DFT results

## CaCuO2 in Cmmm
PBEsol results
bulk modulus B: 127 GPa
observed: CaCuO2 (P4/mmm): bulk modulus = 96 GPa

## tetragonal Ru2CoPt4Ag in No. 123
HSE06 results
remark: doubtful
ΔH_f: -0.05 eV per atom

## Cd6S5Se in P31m
Stillinger-Weber (force field) results
polycrystalline shear modulus in the Voigt-Reuss-Hill approximation: 39.73 GPa
isotropic Young's modulus in the Voigt–Reuss–Hill (VRH) scheme: 97.56 GPa
elastic stiffness constant C11: 114.8 GPa
elastic stiffness constant C12: 34.44 GPa
elastic stiffness constant C13: 30.03 GPa
elastic stiffness constant C33: 119.2 GPa

## rhombohedral MnAl2TiO6 in No. 146, (0001) in-plane biaxial strain of +1%
SevenNet-l3i5 (machine-learned potential) results
remark: not the ground state
atomic volume: 10.0 Å^3/atom

## monoclinic Cd2LuSbO6 in No. 12
PBEsol results
atomic volume: 12.7 Å^3/atom

## tetragonal Co2AgNi in No. 123
r2SCAN results
magnetic moment: 1.13 μ_B/atom

## trigonal InSbSSe2 in No. 156
OFR2 results
average electron effective mass: 0.17 mₑ

## tetragonal NdCuGa3 in No. 107
r2SCAN results
magnetic moment: 0.65 μ_B/atom

## tetragonal MoAu8 in No. 139, constrained to the MoIr8 lattice
HSE06 results
calculated VBM–CBM gap: 0.00 eV

## PtO2, free-standing 2D crystal
HSE06@PBE results
calculated lowest direct band-gap energy E_dir: 3.830 eV

## trigonal Cd6SeTe5 in No. 156
PBEsol results
ΔH_f: -0.40 eV per atom

## orthorhombic FePt2Mn in No. 47
r2SCAN results
remark: not the ground state
orbital part of the moment on the most strongly magnetic element: 0.014 Bohr magnetons
Poisson's ratio from the Hill-averaged bulk and shear moduli: 0.311
longitudinal wave velocity of the polycrystalline aggregate: 4.634 km/s
v_t (polycrystal): 2.427 km/s
Debye temperature from elastic constants: 331.6 K

## orthorhombic WMo2CrC4 in No. 25, ordered, space group Pmm2, 22% unlike pairs
r2SCAN results
a: 2.880 Å
unit cell dimension b: 5.555 Å
lattice parameter c: 4.962 Å
density: 9.953 g/cm3
mean nearest-neighbor separation: 2.139 Å

## monoclinic Co4PdPt in No. 8, without spin polarization
PBEsol results
DOS near E_F (about ±0.4 eV): 2.257 states/eV per atom

## orthorhombic CdCu3S3Se in No. 25
r2SCAN results
ΔH_f: -0.35 eV per atom

## Na2SnCl6 in Fm-3m
WC results
average electron effective mass: 0.37 mₑ

## cubic MnCo7 in No. 225, (001) in-plane biaxial strain of -1%
PBEsol+DMFT results
largest screened d-shell local moment in the paramagnetic phase: 2.046 Bohr magnetons
largest instantaneous d-shell magnetic moment: 2.737 Bohr magnetons

## trigonal Sr3Ga3Ge2TaO14 in No. 150
WC results
calculated lowest direct band-gap energy E_dir: 3.603 eV

## PtSe5SF2 in P1
r2SCAN+rVV10 results
calculated lowest direct band-gap energy E_dir: 1.354 eV

## rhombohedral In2Al3AsBi4 in No. 160
optB88-vdW results
ΔH_f: -0.06 eV per atom

## Ni2HfSi in Pmma
PBEsol results
DOS near E_F (about ±0.2 eV): 0.540 states/eV per atom

## In4N2PAs in Pmm2
r2SCAN+rVV10 results
calculated VBM–CBM gap: 0.00 eV

## tetragonal ordered HgSe0.5Te0.5 in No. 121
MACE-MPA-0 (machine-learned potential) results
energy difference ΔE with respect to the P-4m2 arrangement having 33% dissimilar-atom pairs: -1.614 meV per atom

## monoclinic VW2S6 in No. 8
r2SCAN+D3(BJ) results
ΔH_f: -1.00 eV per atom

## monoclinic NiLi2CuO4 in No. 10
PET-OMat-S (machine-learned potential) results
atomic volume: 8.9 Å^3/atom

## tetragonal Bi2OS2 in No. 129, (001) in-plane biaxial strain of -1.5%
rev-vdW-DF2 results
hole conductivity effective mass (directional harmonic mean): 0.195 mₑ
strain-induced change in total energy: 5.848 meV per atom
mean in-plane stress σ_∥ (positive = tensile): -2.752 GPa

## cubic Cs2AgInCl6
M05-2X results
calculated VBM–CBM gap: 5.29 eV

## monoclinic NbRu3O8 in No. 12, P = 5 GPa
PBEsol results
atomic volume: 10.5 Å^3/atom

## InGaSe2 in P4/mmm
r2SCAN results
DOS near E_F (about ±0.4 eV): 0.359 states/eV per atom

## Ir4SiGe in Pmn21, +3.6% shear strain between [100] and [001]
HISS results
calculated VBM–CBM gap: 0.00 eV

## monoclinic ordered Ta0.5Nb0.5As0.5P0.5 in No. 8
PBEsol results
atomic volume: 16.3 Å^3/atom

## triclinic Ti2TaMoC3 in No. 2, (010) in-plane biaxial strain of -0.5%
PET-MAD-S 1.6 (machine-learned potential) results
atomic volume: 11.7 Å^3/atom